DFT results

BaPdZnAs2 (C2/m), +0.8% biaxial strain in the (001) plane / DFT-PBE / electronic DOS in a window of about ±0.2 eV centered on the Fermi energy: 0.471 states/eV per atom / E_strained − E_unstrained: 0.768 meV per atom / mean in-plane stress σ∥ (positive = tensile): 0.876 GPa
NbSe2, sheet / GFN1-xTB (tight binding) (remark: without LO-TO splitting) / highest-frequency Γ mode without LO–TO splitting: 265 cm-1
Sn2Si3Ge5 (R3m), +1.5% uniaxial strain along [0001] / GFN1-xTB (tight binding) / cell volume per atom: 25.1 Å3/atom
cubic PbTiO3 (Pm-3m), started as Pmmm / DFT-PBE (remark: doubtful: it includes the strain energy of another functional's geometry) / enthalpy of formation: -2.24 eV/atom [experiment: PbTiO3 (P4mm): formation enthalpy -1195 kJ/mol (298 K)]
AgGaTe2 (I4/mcm) / DFT-PBEsol / cell volume per atom: 25.2 Å3/atom [experiment: AgGaTe2 (I-42d): volume 29.51 Å³/atom (diffraction)]
GeSiO4 (Cmmm) / LDA+U / cell volume per atom: 8.5 Å3/atom
Pt2CuIn (P4/mmm) / vdW-DF-C09 / electronic DOS in a window of about ±0.2 eV centered on the Fermi energy: 0.260 states/eV per atom / average Fermi velocity: 6.081 10⁵ m/s
GaSbSTe2, sheet / DFT-PBE (remark: doubtful) / work function: 4.41 eV
corundum-type In2S3 / PET-OMat-S (machine-learned potential) / C44: 16.40 GPa
ScAlO3 (P3m1) / PBE+D3(BJ) / cell volume per atom: 11.1 Å3/atom [experiment: ScAlO3 (Pnma): volume 9.30 Å³/atom (diffraction)]
NbLiCl6 (R-3), -1.6% uniaxial strain along [0001] / DFT (LDA) / electron effective mass: 1.36 m_0
Zn3MgO4 (R3m), +1% uniaxial strain along [1-100] / DFT-PBEsol / average Poisson strain: -0.367 %